{"formula": "Al7PSb6", "sg": "I-4m2", "xc": "HSE06 hybrid DFT", "a-axis lattice constant [angstrom]": 4.292, "unit cell dimension c [angstrom]": 42.45, "crystallographic density Dx [g/cm³]": 4.037, "mean nearest-neighbour (NN) spacing [angstrom]": 2.616, "shortest P–neighbor distance in the first coordination shell [angstrom]": 2.474, "maximum first-shell bond length around phosphorus [angstrom]": 2.474}
{"formula": "In6O12W", "sg": "R-3", "experimental value": "a = 9.472, c = 8.939 Å (diffraction)", "xc": "r2SCAN meta-GGA", "a-axis lattice constant [angstrom]": 9.536, "unit cell dimension c [angstrom]": 8.972, "crystallographic density Dx [g/cm³]": 7.506, "mean nearest-neighbour (NN) spacing [angstrom]": 2.024, "shortest In–neighbor distance in the first coordination shell [angstrom]": 2.077, "maximum first-shell bond length around indium [angstrom]": 2.296}
{"formula": "K3SeTaTe3", "sg": "R3m", "case": "+0.5% axial strain in the [0001] direction", "xc": "HSE06 hybrid DFT", "a-axis lattice constant [angstrom]": 12.28, "unit cell dimension c [angstrom]": 7.130, "crystallographic density Dx [g/cm³]": 4.064, "mean nearest-neighbour (NN) spacing [angstrom]": 2.805, "shortest Se–neighbor distance in the first coordination shell [angstrom]": 2.359, "maximum first-shell bond length around selenium [angstrom]": 2.359}
{"formula": "AgCu2InPd2", "sg": "P-6m2", "case": "pressure: 8 GPa", "xc": "r2SCAN meta-GGA", "a-axis lattice constant [angstrom]": 4.305, "unit cell dimension c [angstrom]": 5.404, "crystallographic density Dx [g/cm³]": 10.77, "mean nearest-neighbour (NN) spacing [angstrom]": 2.557, "shortest In–neighbor distance in the first coordination shell [angstrom]": 2.485, "maximum first-shell bond length around indium [angstrom]": 2.829}
{"formula": "Ba3HfO9Sc2", "sg": "P-3m1", "case": "biaxially strained by -0.5% in the (0001) plane", "xc": "r2SCAN meta-GGA", "a-axis lattice constant [angstrom]": 5.880, "unit cell dimension c [angstrom]": 7.282, "crystallographic density Dx [g/cm³]": 6.278, "mean nearest-neighbour (NN) spacing [angstrom]": 2.247, "shortest Sc–neighbor distance in the first coordination shell [angstrom]": 2.093, "maximum first-shell bond length around scandium [angstrom]": 2.104}
{"formula": "Ca2InPt2", "sg": "C2/c", "case": "biaxially strained by +0.5% in the (100) plane", "experimental value": "Ca2InPt2 (C2/c): a = 10.043, b = 5.689, c = 8.131 Å (X-ray powder and single-crystal diffraction, on the paper's own axes)", "xc": "r2SCAN meta-GGA", "a-axis lattice constant [angstrom]": 10.06, "lattice parameter b [angstrom]": 5.714, "unit cell dimension c [angstrom]": 8.186, "crystallographic density Dx [g/cm³]": 8.542, "mean nearest-neighbour (NN) spacing [angstrom]": 2.809, "shortest Ca–neighbor distance in the first coordination shell [angstrom]": 3.037}
{"formula": "orthorhombic MgSiN2", "sg": "Pna21", "case": "+1.6% uniaxial strain along [001]", "experimental value": "MgSiN2 (Pna21): a = 5.271, b = 6.469, c = 4.984 Å (10 K, time-of-flight neutron powder diffraction, on the paper's own axes); unstrained MgSiN2 (Pna21): density = 3140 kg/m³, or 3.14 g/cm³ (ceramic, 300 K)", "xc": "HSE06 hybrid DFT", "a-axis lattice constant [angstrom]": 5.256, "lattice parameter b [angstrom]": 6.411, "unit cell dimension c [angstrom]": 5.058, "crystallographic density Dx [g/cm³]": 3.133, "mean nearest-neighbour (NN) spacing [angstrom]": 1.824, "shortest N–neighbor distance in the first coordination shell [angstrom]": 1.735}
{"formula": "Mg3HfCo8", "sg": "P3m1", "xc": "GGA-PBEsol", "a-axis lattice constant [angstrom]": 4.754, "unit cell dimension c [angstrom]": 7.788, "crystallographic density Dx [g/cm³]": 7.876, "mean nearest-neighbour (NN) spacing [angstrom]": 2.480}
{"formula": "C12H24N2Te2", "sg": "P-1", "xc": "r2SCAN+D3(BJ)", "a-axis lattice constant [angstrom]": 4.790, "lattice parameter b [angstrom]": 6.304, "unit cell dimension c [angstrom]": 13.80, "crystallographic density Dx [g/cm³]": 1.897, "mean nearest-neighbour (NN) spacing [angstrom]": 1.146}
{"formula": "YTiNbIr2", "sg": "I-4m2", "xc": "r2SCAN meta-GGA", "a-axis lattice constant [angstrom]": 4.347, "unit cell dimension c [angstrom]": 10.49, "crystallographic density Dx [g/cm³]": 10.29, "mean nearest-neighbour (NN) spacing [angstrom]": 2.710}
{"formula": "MoPd3Rh5", "sg": "Imm2", "xc": "r2SCAN meta-GGA", "a-axis lattice constant [angstrom]": 3.827, "lattice parameter b [angstrom]": 8.187, "unit cell dimension c [angstrom]": 8.162, "crystallographic density Dx [g/cm³]": 12.08, "mean nearest-neighbour (NN) spacing [angstrom]": 2.669}
{"formula": "Co7Ir2Ni", "sg": "P3m1", "case": "pressure: 20 GPa", "xc": "GGA-PBEsol", "a-axis lattice constant [angstrom]": 2.511, "unit cell dimension c [angstrom]": 19.48, "crystallographic density Dx [g/cm³]": 13.36, "mean nearest-neighbour (NN) spacing [angstrom]": 2.389, "shortest Ir–neighbor distance in the first coordination shell [angstrom]": 2.511, "maximum first-shell bond length around iridium [angstrom]": 2.529}
{"formula": "Cr3Rh13", "sg": "Amm2", "case": "pressure: 16 GPa", "xc": "GGA-PBEsol", "remark": "doubtful", "a-axis lattice constant [angstrom]": 7.341, "lattice parameter b [angstrom]": 7.362, "unit cell dimension c [angstrom]": 7.405, "crystallographic density Dx [g/cm³]": 12.40, "mean nearest-neighbour (NN) spacing [angstrom]": 2.544, "shortest Rh–neighbor distance in the first coordination shell [angstrom]": 2.511}
{"formula": "AgPdSr2", "sg": "P21/m", "xc": "r2SCAN meta-GGA", "a-axis lattice constant [angstrom]": 6.257, "lattice parameter b [angstrom]": 4.630, "unit cell dimension c [angstrom]": 8.650, "crystallographic density Dx [g/cm³]": 5.508, "mean nearest-neighbour (NN) spacing [angstrom]": 3.038, "conventional-cell β [°]": 110.4}
{"formula": "ordered InGaTe1.5S1.5", "sg": "Cm", "xc": "r2SCAN+D3(BJ)", "a-axis lattice constant [angstrom]": 20.53, "lattice parameter b [angstrom]": 3.975, "unit cell dimension c [angstrom]": 6.674, "crystallographic density Dx [g/cm³]": 5.216, "mean nearest-neighbour (NN) spacing [angstrom]": 2.487, "conventional-cell β [°]": 97.49}
{"formula": "S6SnTiZr", "sg": "R3", "case": "biaxially strained by -1% in the (0001) plane", "xc": "HSE06+D3", "a-axis lattice constant [angstrom]": 6.136, "unit cell dimension c [angstrom]": 18.09, "crystallographic density Dx [g/cm³]": 3.802, "mean nearest-neighbour (NN) spacing [angstrom]": 2.454, "shortest Ti–neighbor distance in the first coordination shell [angstrom]": 2.427, "maximum first-shell bond length around titanium [angstrom]": 2.429}